DFT results

PbMnO3 (R-3m, No. 166), compare: structure by RPBE -> RPBE equilibrium volume 14.50 A^3/atom, RPBE formation energy -1.332 eV per atom, maximum local magnetic moment (RPBE) 2.43 μB
AcPtAl (P4/nmm, No. 129), compare: elements by RPBE -> RPBE equilibrium volume 25.23 A^3/atom, RPBE formation energy -0.948 eV per atom
Ba2LuTaO6 (Fm-3m), compare: mixture by RPBE -> RPBE equilibrium volume 15.47 A^3/atom, RPBE formation energy -2.988 eV per atom
palmierite-type Ba3Nb2O8 (R-3m, No. 166), compare: mixture by RPBE -> RPBE equilibrium volume 18.71 A^3/atom, RPBE formation energy -2.794 eV per atom; vs experiment: volume 17.29 Å³/atom (diffraction)
Ni(OH)3 (R3, No. 146), compare: mixture by RPBE -> RPBE equilibrium volume 7.58 A^3/atom, RPBE formation energy -0.737 eV per atom, maximum local magnetic moment (RPBE) 1.26 μB; vs experiment: Ni(OH)3 (phase not stated): formation enthalpy -162.1 kcal/mol (298 K)
SiPN3 (Cc, No. 9), compare: mixture by RPBE -> RPBE equilibrium volume 11.72 A^3/atom, RPBE formation energy -0.449 eV per atom
Ca3HgTl (Pmc21), compare: mixture by RPBE -> RPBE equilibrium volume 33.42 A^3/atom, RPBE formation energy -0.333 eV per atom
alpha-NaFeO2-type SrHfN2 (R-3m), compare: structure by RPBE -> RPBE equilibrium volume 14.79 A^3/atom, RPBE formation energy -1.158 eV per atom
Ruddlesden-Popper Ba2PbO4 (I4/mmm, No. 139), compare: elements by RPBE -> RPBE equilibrium volume 18.92 A^3/atom, RPBE formation energy -1.811 eV per atom; vs experiment: volume 17.53 Å³/atom (diffraction)
LiNiPO4·3H2O (P3, No. 143), compare: mixture by RPBE -> RPBE equilibrium volume 8.96 A^3/atom, RPBE formation energy -1.221 eV per atom, maximum local magnetic moment (RPBE) 1.64 μB
KGe3NbO9 (P-6c2, No. 188), compare: mixture by RPBE -> RPBE equilibrium volume 16.67 A^3/atom, RPBE formation energy -1.839 eV per atom
NaLi2Cl3 (P4_2/mnm, No. 136), compare: mixture by RPBE -> RPBE equilibrium volume 26.38 A^3/atom, RPBE formation energy -1.802 eV per atom
CsNi3Sn5 (P6/mmm), compare: unasked by RPBE -> RPBE equilibrium volume 28.50 A^3/atom, RPBE formation energy -0.200 eV per atom
half-Heusler YPtSb, compare: elements by RPBE -> RPBE equilibrium volume 24.72 A^3/atom, RPBE formation energy -1.203 eV per atom; vs experiment: volume 23.05 Å³/atom (diffraction)
KNi2P2 (I4/mmm, No. 139), compare: structure by RPBE -> RPBE equilibrium volume 19.97 A^3/atom, RPBE formation energy -0.487 eV per atom
Na2WO4 (Fd-3m, No. 227), compare: elements by RPBE -> RPBE equilibrium volume 14.94 A^3/atom, RPBE formation energy -2.080 eV per atom; vs experiment: volume 13.59 Å³/atom (298 K, diffraction), formation enthalpy -370.2 kcal/mol (298 K)